DFT results

- LaO6Sc2Y (P-3m1), (10-10) biaxial strain, ε = +3%: DFT (PBE) volume 15.0 Å^3/atom
- sodium hexafluorobismuthate (R-3): DFT (PBEsol) volume 16.5 Å^3/atom [observed: volume 16.36 Å³/atom (diffraction)]